Task: estimate the DFT-r2SCAN result for Ce2Mg15Ni2 (Cmmm).
Answer: average volume per atom 22 A^3/atom

Task: estimate the DFT-r2SCAN result for CsLiBr2 (P4/nmm).
Answer: average volume per atom 33 A^3/atom

Task: estimate the r²SCAN+rVV10 result for Sr2SeS (Fd-3m).
Answer: average volume per atom 29 A^3/atom

Task: estimate the r²SCAN+rVV10 result for BaSnGe3O9 (P-6c2).
Answer: average volume per atom 15 A^3/atom
As measured, it has a volume of 15.04 Å³/atom (diffraction).